Computed values

HSE06 with spin-orbit coupling predicts that monoclinic Na$_2$CdGe$_2$S$_6$ (No. 9) (single point on the r2SCAN geometry) has a calculated bandgap energy of 3.42 eV. hybrid DFT (HSE06) gives Sr2SnSe5 (P21212) (on the r2SCAN+rVV10 structure) a calculated bandgap energy of 1.74 eV. DFT (PBEsol) gives NaB3O5 (P21/c) a calculated bandgap energy of 5.30 eV. DFT (PBE) predicts that orthorhombic EuF$_3$ (No. 62) has a calculated bandgap energy of 0.00 eV. G0W0 from r2SCAN predicts that Ruddlesden-Popper Ba$_3$Zr$_2$S$_7$ (No. 136) (using the r2SCAN-rVV10 relaxed structure) has a calculated bandgap energy of 1.89 eV. When it is measured, the band gap is 1.28 eV (single crystal, 295 K, photoluminescence peak). DFT (PBEsol) gives α-Bi$_2$O$_2$(SeO$_3$) a calculated bandgap energy of 2.80 eV. PBE0 gives alpha-PbAlO(BO$_3$) a calculated bandgap energy of 4.86 eV. PBE0 gives tetragonal FeTe a calculated bandgap energy of 2.75 eV. hybrid DFT (HSE06) predicts that Cs3Nb2AsSe11 (Cc) has a calculated bandgap energy of 2.01 eV. evGW0 predicts that α-Li$_3$N (single point on the r2SCAN geometry) has a calculated bandgap energy of 2.45 eV. Experimentally, it has a band gap of 2.2 eV (300 K). DFT (PBE) gives triclinic K$_2$Mo$_2$O$_7$ (No. 2) a calculated bandgap energy of 3.45 eV. rVV10 gives chalcopyrite CdGeAs$_2$ a calculated bandgap energy of 0.00 eV. Experimentally, it has a band gap of 0.57 eV.